Computed values

Crystal & Case & experiment & Functional & Computed maximum gap around the Fermi energy [eV] & Computed energy gap between occupied and unoccupied states [eV] \\
\hline
wurtzite-derived Zn₂PN₃ & Se atom occupying a N lattice site (next to 1 P), 1/18 substitution & Zn2PN3 (Cmc21): optical gap 3.7 eV (at an unstated temperature, by diffuse reflectance spectroscopy, on a powder) & r²SCAN+D3(BJ) & 1.299 & 0.553 \\